PET-OMat-S (machine-learned potential) predicts that K3Li3Bi2 (space group P-6m2) has an average volume per atom of 35 Å3/atom.

PBE+U predicts that Cr4Sn2O9F2 (space group C2/m) has a net magnetic moment μ of 0.5 Bohr magnetons per atom.

As measured, GaPO4 (P3121) has a volume of 12.60 Å³/atom (173 K, diffraction). DFT-PBEsol predicts that alpha-GaPO4 (space group P3121) has an average volume per atom of 13 Å3/atom.

SCAN predicts that Fe6SnAs (space group P-6m2) has an average DOS within approximately ±0.2 eV of the Fermi level of 0.550 states/eV per atom, a spin polarisation near the Fermi level of -29.89 % and a maximum atom-resolved spin moment of 2.705 Bohr magnetons.